Computed values

WC predicts that a (001)-oriented B1 rubidium fluoride surface (film 16.8 angstroms in thickness) has an electron affinity of 0.8 eV. GGA-PBE predicts that a slab model of the (0001) surface of IrMn3 (about 8 Å thick, with magnesium in place of the outermost manganese) has a density of states within about 0.2 eV of the Fermi level of 1.013 states/eV per atom. PET-OMat-S (machine-learned potential) gives Mn substituting for Ti (site 2 of 2) in orthorhombic Si8TaTi3 in C222 (sublattice concentration 1/6) a substitution energy of 1.0 eV. GGA-PBEsol predicts that cubic cesium silver bismuth bromide has an energy of formation of -1.3 eV per atom. PBE+D3(BJ) gives a two-dimensional (2D) nanosheet of orthorhombic tungsten ditelluride in Pmn21 (2L) (remark: doubtful: the result may have an error that comes from the set-up or the analysis) a work function of 4.4 eV. Measurements on WTe2 (Pmn21) find a work function of 4.9 eV ((001) face, laser ARPES). AM05 gives VMoH in Cm a bulk modulus of 239 GPa. r²SCAN gives cubic CaS4Sn3 in Pm-3m a volume of 24 Å³ per atom. r²SCAN gives a neutral Fe self-interstitial in tetragonal iron telluride in P4/nmm (supercell of 32 atoms) a density of states within about 0.4 eV of the Fermi level of 0.551 states/eV per atom, a spin polarisation near the Fermi level of -1.78 %, a net spin moment of the cell of 45.53 μB and a largest spin moment on one atom of 2.870 μB. r²SCAN predicts that a (0001)-oriented ilmenite-type lithium niobate surface in R-3 (film 4.7 angstroms in thickness) has a theoretical band gap of 4.6 eV. Experiment gives bulk LiNbO3 (R3c) an optical gap of 3.83 eV (optical absorption). MACE-MPA-0 (machine-learned potential) gives InGa2AlO6 in Cm a bulk modulus of 141 GPa. GGA-PBE gives N substituting for O (next to 2 Hf) in HfZrO4 in P-4m2 (1 in 16) (remark: doubtful) a largest spin moment on one atom of 0.527 μB. r²SCAN+rVV10 gives V2MoO8 in Cm a volume of 13 Å³ per atom. Experimentally, V2MoO8 (Cmm2) has a volume of 13.18 Å³/atom (diffraction). WC gives the (111) surface of L12 Fe3Pt in Pm-3m (8.5 Å film) (remark: doubtful: it includes the strain energy of another functional's geometry) a surface energy of 2.2 J/m². GGA-PBEsol predicts that Cl substituting for S (site 3 of 5) in Zn6S5Se in P3m1 (1 in 20) (remark: doubtful) has a lattice constant c of 18.86 Å and a change in volume per atom of 1.797 %. GGA-PBEsol predicts that a (0001)-oriented hcp silver surface in P63/mmc (film 9.4 angstroms in thickness) has a work function of 4.6 eV. Experimentally, Ag (Fm-3m) has a work function of 4.26 eV (pure bulk). PBE0@PBE predicts that the neutral O vacancy (site 1 of 3) in theta-alumina (supercell of 30 atoms) has a theoretical widest gap near the Fermi level of 5.211 eV and a theoretical gap between filled and empty levels of 5.211 eV. In the lab, undoped Al2O3 (θ, C2/m) shows a band gap of 7.4 eV. GGA-PBEsol gives Mo substituting for Ta in cubic TaW4Y in F-43m (sublattice concentration 1/4) a substitution energy of 0.9 eV. PET-OMat-S (machine-learned potential) gives tetragonal NiRuSi4 in P4/mmm a volume of 14 Å³ per atom. GGA-PBEsol predicts that a (110)-oriented sphalerite-type cadmium selenide surface (film 12.9 angstroms in thickness) has an electron affinity of 4.6 eV. As measured, CdSe (P63mc) has an electron affinity of 4.95 eV (approximate value). GGA-PBEsol gives orthorhombic titanium nitride in Immm a density of states within about 0.4 eV of the Fermi level of 0.407 states/eV per atom, a Drude plasma energy (mean over directions) of 7.910 eV and a resistivity times mean free path, ρλ (mean over directions) of 5.923 10⁻¹⁶ Ω m². Experiment gives TiN (Fm-3m) a plasma energy of 7 eV. SevenNet-0 (machine-learned potential) gives rutile iridium oxide a volume of 11 Å³ per atom. Experiment gives it a volume of 10.68 Å³/atom (diffraction). GGA-PBEsol gives a slab model of the (100) surface of CoCu4 (film thickness ~7 Å, {211}-oriented with respect to the parent cubic axes, Al in place of the outermost Cu) a work function of 4.5 eV. MACE-MPA-0 (machine-learned potential) predicts that a neutral Na vacancy in NaTlO2 in R-3m (28-atom cell, from the pure elements) has a defect formation energy of 3.0 eV. HSE03 predicts that tetragonal Ba2HfO6Zr in P4/mmm has a theoretical widest gap near the Fermi level of 4.475 eV and a theoretical gap between filled and empty levels of 4.475 eV. r²SCAN+rVV10 gives a sheet of SnO in Pmn21 (2 layers) an ionization potential of 5.5 eV. As measured, SnO (P4/nmm) has an ionisation energy of 4.65 eV (film, p-type, measured in air, photoelectron spectroscopy in air). r²SCAN gives a neutral Hf vacancy in BaSrHf2O6 in Cmmm (30-atom cell) a net spin moment of the cell of 4 μB and a largest spin moment on one atom of 0.661 μB. PET-OMat-S (machine-learned potential) gives neutral H at an interstitial site in willemite-II silicon nitride in I-43d (28-site supercell, μ_N at the N-rich limit) a defect formation energy of 1.0 eV. MS2 predicts that a two-dimensional (2D) nanosheet of monoclinic MoS4W in Cm (layer count 1) has an electron affinity of 4.2 eV. PET-MAD-S 1.6 (machine-learned potential) gives the neutral Ru vacancy in monoclinic GePtRuSi in P21 (supercell size: 32 atoms, reference: pure elements) a defect formation energy of 1.2 eV. GGA-PBE gives orthorhombic Ag2CuSn in Pmn21 a density of states within about 0.2 eV of the Fermi level of 0.267 states/eV per atom. GGA-PBE gives a (11-20)-oriented trigonal As2CaV2 surface in P-3m1 (film 7.9 angstroms in thickness) a work function of 3.7 eV. rVV10 gives a neutral Si-on-Te antisite in CrSiTe3 in R-3 (30-atom cell) (remark: doubtful: the moment doesn't fit the electron count, so bands are partly filled on this k-mesh) a net spin moment of the cell of 17.75 μB and a largest spin moment on one atom of 3.015 μB.